Computed values

## scheelite-type BaWO4 [I41/a], at 1.5 GPa
optPBE-vdW results
V/N: 16.9 Å3/atom

## ThSe2Cl2 [C2/m], +3% biaxial strain in the (001) plane
HSE06+D3(BJ) results
V/N: 29.0 Å3/atom

## MoRuIrSi3 [Pmm2]
PET-OMat-S (machine-learned potential) results
V/N: 16.0 Å3/atom

## ordered NiTe0.25S0.75 [Pm]
rVV10 results
V/N: 18.0 Å3/atom

## In6N3PAs2 [P31m], at 4 GPa
HSE06 results
V/N: 20.1 Å3/atom

## bcc lithium, +1.2% uniaxial strain along [001]
r2SCAN results
V/N: 21.0 Å3/atom
measured: unstrained Li (Im-3m): volume 21.61 Å³/atom (293 K, diffraction)

## BaCa3Sn2Bi2 [Fmmm]
HSE06 results
V/N: 31.8 Å3/atom

## Cs2LiSbCl6 [Fm-3m]
HSE06 results
V/N: 29.6 Å3/atom

## Hf3Sc2Zn [P4/mmm]
PET-OMat-S (machine-learned potential) results
V/N: 21.5 Å3/atom

## SrZn5 [F-43m]
r2SCAN+SOC results
V/N: 18.6 Å3/atom
measured: SrZn5 (Pnma): volume 19.59 Å³/atom (diffraction)

## HfTe3 [P21/m]
BEEF-vdW results
V/N: 30.7 Å3/atom

## NbV2SiC4 [P3m1]
PET-OMAD-S (machine-learned potential) results
V/N: 11.7 Å3/atom

## B4P2AsSb [P-4m2], -3% uniaxial strain along [001]
PBEsol results
V/N: 13.3 Å3/atom

## TiAl3-type VPt3
BEEF-vdW results
V/N: 15.2 Å3/atom
measured: volume 14.36 Å³/atom (diffraction)

## 2H-SiC [P63mc]
PET-OMAD-S (machine-learned potential) results
V/N: 10.4 Å3/atom
measured: volume 10.34 Å³/atom (diffraction)

## In4AlN4As [Imm2]
r2SCAN results
V/N: 16.6 Å3/atom

## InAl5P6 [C222]
PBEsol results
V/N: 21.2 Å3/atom

## Cs2Pb2I2Cl3Br [Amm2]
SG4 results
V/N: 39.4 Å3/atom

## Rb3AsSe4 [I-43m]
BEEF-vdW results
V/N: 37.8 Å3/atom

## YNiAgZn [R3m]
r2SCAN results
V/N: 18.3 Å3/atom

## La2SbTe [R3m]
PET-MAD-S 1.6 (machine-learned potential) results
V/N: 35.1 Å3/atom

## CuGa3Sb2Se2 [P-4m2]
r2SCAN results
V/N: 25.3 Å3/atom

## PdCuGa2 [P4/mmm]
MACE-MPA-0 (machine-learned potential) results
V/N: 14.4 Å3/atom

## Co2InGe2 [P-3m1]
r2SCAN results
V/N: 15.1 Å3/atom